{"compound": "Y3Si", "space_group": "Cmcm", "method": "DFT (r2SCAN)", "cell volume per atom [Å3/atom]": 28.3}
{"compound": "SnIrZr2", "space_group": "P-1, no. 2", "method": "DFT (r2SCAN)", "cell volume per atom [Å3/atom]": 21.0}
{"compound": "Ga2Co2Mn2YGe2", "space_group": "I4mm, no. 107", "method": "DFT (r2SCAN)", "cell volume per atom [Å3/atom]": 15.4}
{"compound": "LiNi3P2O8", "space_group": "P-1, no. 2", "method": "r2SCAN+U", "cell volume per atom [Å3/atom]": 9.3}
{"compound": "PdNi2Ba2O5", "space_group": "I-4m2, no. 119", "method": "DFT (r2SCAN)", "cell volume per atom [Å3/atom]": 15.6}
{"compound": "BaCuN", "space_group": "Pnma", "system": "no spin", "method": "DFT (r2SCAN)", "cell volume per atom [Å3/atom]": 20.9, "experiment": "BaCuN (C2/c): volume = 20.67 Å³/atom (diffraction)"}
{"compound": "AuSbO", "space_group": "P21/c, no. 14", "method": "r2SCAN+rVV10", "cell volume per atom [Å3/atom]": 19.2}
{"compound": "ThC", "space_group": "C2/m, no. 12", "method": "DFT (r2SCAN)", "cell volume per atom [Å3/atom]": 18.8, "experiment": "ThC (Fm-3m): volume = 24.46 Å³/atom (diffraction)"}
{"compound": "GaFeGe2", "space_group": "I4/mmm, no. 139", "method": "DFT (r2SCAN)", "cell volume per atom [Å3/atom]": 16.7}
{"compound": "GaFe6H", "space_group": "R-3, no. 148", "method": "DFT (PBEsol)", "cell volume per atom [Å3/atom]": 10.1}
{"compound": "Sn2SiTe6", "space_group": "P-1", "method": "r2SCAN+rVV10", "cell volume per atom [Å3/atom]": 31.9}
{"compound": "CoBa2O4", "space_group": "P21/c, no. 14", "method": "DFT (r2SCAN)", "cell volume per atom [Å3/atom]": 16.9, "experiment": "volume = 16.64 Å³/atom (293 K, diffraction)"}
{"compound": "Ba3Zn3N4", "space_group": "P4/mmm", "method": "DFT (r2SCAN)", "cell volume per atom [Å3/atom]": 20.4}
{"compound": "RuCu3O4", "space_group": "C2/m, no. 12", "method": "DFT (r2SCAN)", "cell volume per atom [Å3/atom]": 11.8}
{"compound": "In2CoLu", "space_group": "Cmcm, no. 63", "method": "DFT (r2SCAN)", "cell volume per atom [Å3/atom]": 20.2}
{"compound": "Sn3Sc2N4", "space_group": "P3m1, no. 156", "method": "r2SCAN+rVV10", "cell volume per atom [Å3/atom]": 17.6}